With PBE0, we obtain for cubic Ru₄CeP₁₂ (space group Im3̄, No. 204) a heat of formation of -0.88 eV atom⁻¹.
Calculations on C15 HfZn2 (space group Fd-3m) with revPBE yield a net magnetic moment μ of 0.28 μ_B/atom.
Calculations on orthorhombic Mn₃B₄ (space group Immm, No. 71) with PBE+D3 yield a lattice parameter a of 2.931 Å, a length of lattice vector b of 2.948 Å and a unit-cell parameter c of 12.563 Å. In the lab, it shows a = 2.96, b = 3.032, c = 12.86 Å (diffraction, on the paper's own axes).
Calculations on monoclinic In₂Li₂GeSe₆ (space group Cc, No. 9) with revPBE+D3 yield a heat of formation of -0.68 eV atom⁻¹.
Calculations on A15 GaMo₃ (space group Pm3̄n, No. 223) with OFR2 yield a heat of formation of -0.17 eV atom⁻¹. In experiments on it, the formation enthalpy is -66.4 kJ/mol, or -0.172 eV/atom (powder, high-temperature direct synthesis calorimetry).
With vdW-DF2, we obtain for orthorhombic SnMgSrSe₄ (space group Fdd2, No. 43) a cell volume per atom of 31.8 Å^3/atom. Experimentally, SnMgSrSe4 (Fdd2) has a volume of 28.47 Å³/atom (293 K, diffraction).
With HSEsol, we obtain for kesterite Cu2ZnGeS4 (space group I-4) a cell volume per atom of 18.2 Å^3/atom.
Calculations on cubic IrNb₃ (space group Pm3̄n, No. 223) with SCAN yield a cell volume per atom of 16.9 Å^3/atom. Measurements on it find a volume of 16.89 Å³/atom (diffraction).